Simulation summary

crystal; space group; case; functional; remark; result; experiment
trigonal BaGa2H2; P-3m1, no. 164; uniaxial strain ∥ [0001]: +1.5%; PET-MAD-S 1.6 (machine-learned potential); -; lowest zone-center optical phonon frequency (negative if imaginary) 96.62 cm-1; -
InAlPSb; P-4m2; -1% uniaxial strain along [100]; B3PW91; -; computed min. direct gap 1.222 eV; -
ZrSe2; -; sheet; PET-OMAD-S (machine-learned potential); without LO-TO splitting; ω_max(Γ) 256 cm-1; -
monoclinic selenium; P21/c, no. 14; (001)-plane biaxial strain: -1.5%; MACE-MPA-0+D3(BJ) (machine-learned potential); -; average volume per atom 30.9 A^3/atom; unstrained Se (P21/c): volume = 29.81 Å³/atom (299 K, diffraction)
rhombohedral ScIn3O6; R3, no. 146; -; SevenNet-l3i5 (machine-learned potential); -; average volume per atom 12.9 A^3/atom; -
rhombohedral In4AlSb5; R3m, no. 160; -; SevenNet-l3i5 (machine-learned potential); -; enthalpy of formation -0.12 eV per atom; -
trigonal GaNbTe2; P-3m1, no. 164; -; PET-OMAD-S (machine-learned potential); -; lowest zone-center optical phonon frequency (negative if imaginary) 56.74 cm-1; -
A15 V3Sn; -; (001)-plane biaxial strain: +1%; PBE; -; average volume per atom 15.4 A^3/atom; unstrained V3Sn (Pm-3n): volume = 15.35 Å³/atom (diffraction)
cubic Sc3AlN4; P-43m, no. 215; -; PBEsol; without LO-TO splitting; ω_max(Γ) 626 cm-1; -
K2MgC2O6; R-3m; -; LDA+U; -; average volume per atom 11.3 A^3/atom; -
hexagonal Ca3PBi; P-6m2, no. 187; -; HSE06@PBE; -; computed band gap 0.63 eV; -
cubic phosphorus trioxide; Fd-3m, no. 227; -; revTPSS; -; computed min. direct gap 4.450 eV; -
cubic In3ScN4; P-43m, no. 215; cell parameters taken from Y3ScN4; PBE; doubtful; direction-averaged optical dielectric constant 8.851; -
cubic molybdenum disilicide; Fm-3m, no. 225; -; PBEsol; -; "density of states within about 0.2 eV of the Fermi energy 0.779 states/eV per atom; Fermi velocity averaged over the Fermi surface 4.543 10⁵ m/s; E − E(P6222) 858.7 meV per atom"; -
monoclinic Hf2V2CN3; C2/m, no. 12; -; r²SCAN; -; computed band gap 0.00 eV; -
tin diselenide; -; ultrathin sheet, +2.4% in-plane biaxial strain; PBE; -; computed band gap 0.86 eV; -
cubic Sr2TiMnO6; Fm-3m, no. 225; -; PBE; -; maximum site-projected spin moment 2.289 μB; -
WMoSe2Te2; P-6m2; +2.4% biaxial strain in the (0001) plane, other dimensions held; rev-vdW-DF2; -; "⟨dNN⟩ 2.660 Å; min. W–1NN distance 2.732 Å; maximum first-shell bond length around tungsten 2.732 Å"; -
Ag4NBr; P-43m; -; PET-OMat-S (machine-learned potential); -; enthalpy of formation 0.47 eV per atom; -
tetragonal Sn2SiGeO8; I-4, no. 82; -; MACE-MPA-0+D3(BJ) (machine-learned potential); -; "G_VRH 58.52 GPa; VRH-averaged elastic modulus E 160.6 GPa; c11 385.8 GPa; c12 208.0 GPa; c13 145.1 GPa; c33 228.0 GPa"; -
PtSi; F-43m; -; r²SCAN; -; bulk modulus 135 GPa; -
Mg2Ni; I4/mcm; -; MACE-MPA-0 (machine-learned potential); -; average volume per atom 17.4 A^3/atom; Mg2Ni (P6222): volume = 17.17 Å³/atom (diffraction)
orthorhombic Sc2AlN3; Immm, no. 71; (001)-plane biaxial strain: -1.5%; r²SCAN; -; "maximum first-shell bond length around nitrogen 2.251 Å; strain perpendicular to the (001) plane 0.676 %"; -
rhombohedral MgSi2; R-3m, no. 166; uniaxial strain ∥ [0001]: -0.8%; PBEsol; -; "lattice parameter along the a axis 3.722 Å; unit cell dimension c 14.15 Å; mass density 2.361 g/cc; ⟨dNN⟩ 2.532 Å; min. Si–1NN distance 2.381 Å; maximum first-shell bond length around silicon 2.381 Å"; -
tetragonal cadmium orthosilicate; I-42d, no. 122; -; PBE; -; "mass density 5.233 g/cc; ⟨dNN⟩ 1.821 Å; lattice parameter along the a axis 7.662 Å; unit cell dimension c 6.853 Å; average distance from the Cd site to its 4 nearest neighbors 2.231 Å"; -
zinc-blende InAs; F-43m; -1% biaxial strain in the (001) plane; PBE+D3; -; average volume per atom 28.9 A^3/atom; unstrained InAs (F-43m): volume = 27.79 Å³/atom (diffraction)
trigonal SnGeS2Se2; P-3m1, no. 164; -; PBE+D3(BJ); doubtful: the gap is so narrow that the bands may be crossed or inverted; computed min. direct gap 0.552 eV; -
ScPb2BiO6; Amm2; -; r²SCAN; -; "mass density 8.645 g/cc; ⟨dNN⟩ 2.128 Å; lattice parameter along the a axis 8.297 Å; lattice parameter b 5.921 Å; unit cell dimension c 5.977 Å; average distance from the Bi site to its 4 nearest neighbors 2.068 Å"; -
trigonal InGa3S4; P3m1, no. 156; -; PBE+D3(BJ); -; "mass density 4.176 g/cc; ⟨dNN⟩ 2.392 Å; lattice parameter along the a axis 3.655 Å; unit cell dimension c 15.55 Å; average distance from the S site to its 3 nearest neighbors 2.392 Å"; -
trigonal YInAl2O6; P-3m1, no. 164; -; LDA; -; computed min. direct gap 2.951 eV; -
tetragonal PbCu2; I4/mmm, no. 139; -; PET-OMat-S (machine-learned potential); -; bulk modulus 74 GPa; -
LiMnO2; P2/c; -; rSCAN; -; maximum site-projected spin moment 3.609 μB; LiMnO2 (Pmmn): ordered moment = 3.69 μB (for Mn, 11 K, neutron powder diffraction)